Computed values

1. AlCu₂InO₄ (space group P2/m): GGA-PBE Debye temperature from elastic constants 444.1 K
2. antimony selenobromide (space group Pnma): PBE+D3(BJ) theoretical band gap Eg 1.20 eV [experiment: band gap = 1.84 eV (SbSI type)]
3. alpha-MgCl2 (space group R-3m), +2% biaxial strain in the (0001) plane: HSE06@PBE theoretical Eg^dir 6.668 eV [experiment: unstrained MgCl2 (R-3m): band gap = 9.2 eV]
4. AgAuS (space group Cmcm): AM05 theoretical Eg^dir 0.242 eV
5. W₂Mo₃ (space group R3̄m), at 5 GPa: GGA-PBEsol lattice parameter along the a axis 2.947 Å, c-axis lattice parameter 31.02 Å, calculated density 13.99 g/cc, average nearest-neighbor distance 2.673 Å, shortest W nearest-neighbour distance 2.683 Å, distance from W to its farthest first-shell neighbor 2.947 Å
6. TaVSe5 (space group I4mm), at 1.5 GPa: GGA-PBE lattice parameter along the a axis 6.645 Å, c-axis lattice parameter 11.48 Å, calculated density 4.106 g/cc, average nearest-neighbor distance 2.339 Å, shortest V nearest-neighbour distance 2.284 Å, distance from V to its farthest first-shell neighbor 2.362 Å
7. Mn₂CoSb₂O₈ (space group P2₁/c): r²SCAN magnetic moment 0.00 Bohr magnetons per atom
8. BiSb₃SeTe₅ (space group Imm2): GGA-PBEsol formation energy -0.02 eV per atom
9. ZrSi2-type titanium digermanide: GGA-PBEsol formation energy -0.51 eV per atom
10. TlAg₃Se₂ (space group C2/m), -2.4% (001) biaxial strain, out-of-plane dimension fixed: GGA-PBE (remark: doubtful) harmonic mean of the directional hole effective masses 0.287 m_e
11. YLaCl₆ (space group P6̄), under biaxial strain of +2% in the (0001) plane: HSE03 theoretical band gap Eg 5.15 eV
12. Mn₂Co₂N (space group Cmmm), uniaxially strained by +1% along [100]: GGA-PBE distance from N to its farthest first-shell neighbor 1.968 Å, mean transverse normal strain -0.351 %
13. TiSnS4, sheet: GGA-PBE (remark: doubtful: the gap is so narrow that the bands may be crossed or inverted) theoretical band gap Eg 0.07 eV
14. TiSi (space group Cmmm), +1.6% uniaxial strain along [001]: PET-MAD-S 1.6 (machine-learned potential) atomic volume 14.6 Å³ per atom
15. tantalum nitride (space group P6₃mc), at 8 GPa: CHGNet 0.3.0 (machine-learned potential) (remark: doubtful: it relaxed to a cell whose proportions differ from the given one's by over 8%) atomic volume 12.6 Å³ per atom [experiment: TaN (P6/mmm) at ambient pressure: volume = 11.28 Å³/atom (diffraction)]
16. Sc₄AlInN₆ (space group Pm): GGA-PBEsol theoretical band gap Eg 0.83 eV
17. gamma′-trinickel aluminide, uniaxially strained by +1.6% along [001]: MEAM (force field) atomic volume 11.4 Å³ per atom
18. In₃Al₃PSb₅ (space group Pm): PET-OMAD-S (machine-learned potential) compression modulus 49 GPa
19. WSiC₂ (space group P3m1): LDA (VWN) N(E) within ~0.2 eV of EF 0.267 states/eV per atom, avg. Fermi velocity vF 4.596 10⁵ m/s
20. copper(II) selenide (space group F4̄3m): GGA-PBEsol compression modulus 81 GPa
21. GaAlAsSb (space group R3m), +2% (0001) biaxial strain, out-of-plane dimension fixed: GGA-PBE strain energy per atom 8.486 meV per atom, half-trace of the in-plane stress tensor (compression negative) 2.520 GPa
22. ScGe2SbSe5, sheet, -3% biaxial strain in its plane: GGA-PBEsol average nearest-neighbor distance 2.702 Å, separation of the outermost nuclei along the surface normal 13.35 Å, shortest Se nearest-neighbour distance 2.581 Å, distance from Se to its farthest first-shell neighbor 2.961 Å
23. barium monogermanide (space group Cmcm): r²SCAN N(E) within ~0.2 eV of EF 0.256 states/eV per atom, avg. Fermi velocity vF 3.771 10⁵ m/s
24. Sr₅SnO₆, ultrathin sheet: r²SCAN electron effective mass 1.27 m_e
25. Sr2N (space group R-3m): r²SCAN (remark: without LO-TO splitting) highest Γ-point phonon frequency 369 1/cm
26. SnSi₂Ge₃ (space group P3m1), uniaxially strained by -1.5% along [11̄00]: MACE-MPA-0 (machine-learned potential) strain energy per atom 1.498 meV per atom, stress along the uniaxial loading direction (positive for tension) -1.318 GPa
27. Nb2Se3 (space group P21/m): r²SCAN lattice parameter along the a axis 6.600 Å, lattice constant b 3.470 Å, c-axis lattice parameter 9.275 Å, calculated density 6.814 g/cc, average nearest-neighbor distance 2.577 Å, interaxial angle β in the conventional cell 104.1 degrees [experiment: a = 6.503, b = 3.434, c = 9.215 Å (diffraction, on the paper's own axes), density = 7.012 g/cm³ (Mo2S3 type, X-ray density, X-ray diffraction)]
28. Co₂NiSn (space group Fm3̄m): DFT-LDA N(E) within ~0.2 eV of EF 1.531 states/eV per atom, avg. Fermi velocity vF 1.957 10⁵ m/s, spin polarisation in the vicinity of the Fermi level -59.24 %, largest atomic spin magnetic moment 0.824 μB
29. CSi₇ (space group Cm), under biaxial strain of -1.5% in the (001) plane: PET-OMat-S (machine-learned potential) strain energy per atom 4.720 meV per atom, half-trace of the in-plane stress tensor (compression negative) -2.993 GPa
30. cubic SrSnO3 (space group Pm-3m), -1% uniaxial strain along [001]: PET-MAD-S 1.6+D3(BJ) (machine-learned potential) atomic volume 13.2 Å³ per atom [experiment: unstrained SrSnO3 (Pnma): volume = 13.07 Å³/atom (diffraction)]
31. Nb₄VN₅ (space group I4/mmm), +3% (100) biaxial strain, out-of-plane dimension fixed: GGA-PBEsol theoretical band gap Eg 0.00 eV
32. In₃PAs₂ (space group P3m1): GGA-PBEsol formation energy -0.19 eV per atom